Computed values

Q: What does PBEsol give for Sc3Al2N5 [Immm]?
A: The lowest optical phonon at the zone centre (negative if imaginary) is 132.7 cm⁻¹.

Q: What does PBE+U give for Rb6Mn2O7 [P21/c]?
A: The formation energy is -1.72 eV per atom.

Q: What does MACE-MPA-0 (machine-learned potential) give for Pb8S3Se5 [P2/m]?
A: The volume is 29.1 Å³ per atom.

Task: estimate the rev-vdW-DF2 result for F1 Sc1 Se3 Zn2 [P-6m2, No. 187] (at 8 GPa).
Answer: volume 16.5 Å³ per atom

Task: estimate the PBEsol result for defect chalcopyrite cadmium indium telluride (+0.8% uniaxial strain along [001]).
Answer: volume 34.5 Å³ per atom
In experiments on unstrained CdIn2Te4 (I-4), the volume is 34.10 Å³/atom (diffraction).

Task: estimate the PBE result for O6 Ru1 Sn1 Sr2 [I4/m, No. 87].
Answer: calculated band gap 0.00 eV

Task: estimate the MACE-MPA-0 (machine-learned potential) result for C15 ZrMo2.
Answer: volume 18.3 Å³ per atom
When it is measured, the volume is 18.20 Å³/atom (diffraction).

Task: estimate the PBE result for Br5 Cr2 [C2/c, No. 15].
Answer: formation energy -0.67 eV per atom